rSCAN predicts that O$_{\mathrm{i}}$ (q = 0) in TiRuO$_4$ (space group #113) (cell size N$_{atoms}$ = 24) has an electronic DOS in a window of about ±0.4 eV centered on the Fermi energy of 0.462 states/eV per atom.
GGA-PBE gives AlB2-type YB$_2$ (11$\bar{2}$0) (space group #191) (film 9.8 angstroms in thickness) an electronic DOS in a window of about ±0.2 eV centered on the Fermi energy of 0.485 states/eV per atom.
rev-vdW-DF2 gives MoAl5 (space group R-3c) an electronic DOS in a window of about ±0.4 eV centered on the Fermi energy of 0.252 states/eV per atom.
HSEsol gives Ba$_2$ScTaO$_6$ (space group #123) a computed largest eigenvalue gap in the neighborhood of the Fermi level of 2.375 eV and a computed E$_{gap}$ (HOMO-LUMO) of 2.375 eV. As measured, Ba2ScTaO6 (Fm-3m) has a band gap of 4.66 eV (powder, diffuse reflectance).
GGA-PBE predicts that C$_{\mathrm{i}}$ (q = 0) in Fe (space group #139) (cell size N$_{atoms}$ = 32) has a displacement d$_{max}$ of the most displaced host atom of 0.136 angstrom.
PBE+D4 gives CsCl (space group #221) a heat of formation of -2.10 eV atom⁻¹. In the lab, it shows a formation enthalpy of -447 kJ/mol (298 K).
HSE06@PBE predicts that MgCd$_5$Se$_5$Te (space group #8) has a computed largest eigenvalue gap in the neighborhood of the Fermi level of 1.473 eV and a computed E$_{gap}$ (HOMO-LUMO) of 1.473 eV.
MACE-MPA-0 (machine-learned potential) predicts that Ti$_3$Hf$_2$C$_2$N$_3$ (space group #139) has a heat of formation of -1.43 eV atom⁻¹.